DFT results

When InB<sub>2</sub>As<sub>3</sub> (Fmm2) is calculated with rev-vdW-DF2 (remark: doubtful), the DOS near E<sub>F</sub> (about ±0.2 eV) is 0.095 states/eV per atom.
We ran DFT (r2SCAN) on PbBr<sub>2</sub> (plumbous bromide) (P4<sub>2</sub>/mnm) (+1% equibiaxial strain in (001)) and found that its theoretical direct gap E<sub>g</sub>,dir is 3.004 eV. Experimentally, unstrained PbBr2 (Pnma) has an optical gap of 3.97 eV (8 K, polarized reflectance).
When rutile titanium(IV) oxide (P4<sub>2</sub>/mnm) (-1% strain applied along the [001] axis) is calculated with MACE-MPA-0 (machine-learned potential), the elastic strain energy is 1.166 meV per atom and the stress along the uniaxial loading direction (positive for tension) is -3.511 GPa.
We ran PBEsol0 on Li2TiMoO6 (R-3) (on the lattice of Li2HfMoO6) and found that its theoretical band gap is 3.45 eV.
When ordered In<sub>0.5</sub>Ga<sub>0.5</sub>AlO<sub>3</sub> (R3) (-1.2% equibiaxial strain in (0001)) is calculated with SCAN, the theoretical band gap is 3.75 eV.
We ran WC on a sheet of MnFeSSe (remark: doubtful) and found that its E<sub>vac</sub> − E<sub>F</sub> is 4.49 eV.
We ran DFT (r2SCAN) on hexagonal close-packed titanium (+1% equibiaxial strain in (0001)) and found that its softest optical mode frequency at q = 0 (negative if unstable) is 150.4 cm⁻¹.
When BAl<sub>5</sub>As<sub>6</sub> (Pmm2) is calculated with vdW-DF-C09, the CBM effective mass is 0.32 m0.
We ran rev-vdW-DF2 on ordered Zn<sub>0.75</sub>Cd<sub>0.25</sub>O (Cmm2) and found that its volume per atom is 11.0 Å3/atom.
When Cr4SmGe2 (I4/mcm, tetragonal) is calculated with DFT (PBE), the volume per atom is 16.4 Å3/atom.
We ran DFT (PBEsol) on CoK<sub>2</sub>I<sub>4</sub> (P2<sub>1</sub>/m) (+1.6% equibiaxial strain in (001)) and found that its net magnetization is 0.43 Bohr magnetons per atom.
When CoIr<sub>7</sub>Sc<sub>4</sub> (C2/m) (+0.8% strain applied along the [001] axis) is calculated with MACE-MPA-0 (machine-learned potential), the volume per atom is 16.5 Å3/atom.
When NaBeSb (P63/mmc) (-2.4% biaxial strain in the (0001) plane, other dimensions held) is calculated with HSE06@PBE, the theoretical band gap is 1.31 eV.
We ran DFT (PBE) on RuIrNiSi6 (I4mm) and found that its volume per atom is 14.7 Å3/atom.
We ran PET-OMAD-S (machine-learned potential) on Zn2PbGeO6 (R3) and found that its volume per atom is 11.0 Å3/atom.
When Al<sub>5</sub>Cu<sub>3</sub>Pt<sub>2</sub> (P4/mmm) is calculated with DFT (LDA) (remark: doubtful: it includes the strain energy of another functional's geometry), the ΔH<sub>f</sub> is -0.48 eV/atom.
We ran DFT (PBEsol) on rhombohedral germanium(II) telluride (+0.5% strain applied along the [11-20] axis) (remark: without LO-TO splitting) and found that its highest optical phonon frequency at Γ is 118 cm⁻¹. Experimentally, unstrained GeTe (rhombohedral, R3m) has a highest zone-centre phonon of 122 cm⁻¹ (A1 mode, Raman).
We ran DFT (r2SCAN) on FeMnGe<sub>2</sub>O<sub>6</sub> (C2/c) and found that its theoretical E<sub>CBM</sub> − E<sub>VBM</sub> over the mesh k-points only (may exceed the true E<sub>g</sub>, taken as 0 if below 0.1 eV) is 0.20 eV.
We ran SevenNet-0 (machine-learned potential) on Al<sub>6</sub>P<sub>5</sub>As (R3) and found that its bulk modulus K is 86 GPa.
We ran SevenNet-0 (machine-learned potential) on SnZnAg<sub>2</sub>Te<sub>4</sub> (Ama2) and found that its polycrystalline shear modulus in the Voigt-Reuss-Hill approximation is 6.39 GPa, its Hill Young's modulus E<sub>H</sub> is 18.05 GPa, its largest normal-mode wavenumber at the simulation cell's Brillouin-zone center is 176.7 cm⁻¹, its ΔE relative to the I-4 configuration is 38.60 meV per atom, its ν<sub>VRH</sub> is 0.412 and its longitudinal sound velocity v<sub>l</sub> (polycrystalline) is 2.751 km s⁻¹.
We ran DFT (PBEsol) on ordered W<sub>0.125</sub>Mo<sub>0.875</sub>N (P-6m2) (-3% strain applied along the [1-100] axis) (remark: doubtful: the average over energy may be far from the value at the Fermi level itself, and can even change the other way) and found that its DOS near E<sub>F</sub> (about ±0.4 eV) is 0.387 states/eV per atom.
We ran PBE0@PBE on a 2D sheet of ordered Sb<sub>2</sub>Se<sub>2.5</sub>S<sub>0.5</sub> (uniaxial strain ε<sub>yy</sub> = +0.8%, y in-plane and ⊥ shortest lattice vector) and found that its IP is 6.33 eV.
We ran DFT (PBE) on ordered Cs<sub>0.5</sub>Rb<sub>0.5</sub>SnI<sub>3</sub> (P4/mmm) and found that its lattice constant a is 6.290 Å, its lattice parameter c is 12.58 Å, its theoretical density is 4.061 g/cm^3 and its mean nearest-neighbor separation is 3.400 Å.
We ran HSE06@PBE on TaNa<sub>2</sub>AsO<sub>6</sub> (R-3) and found that its theoretical band gap is 4.11 eV.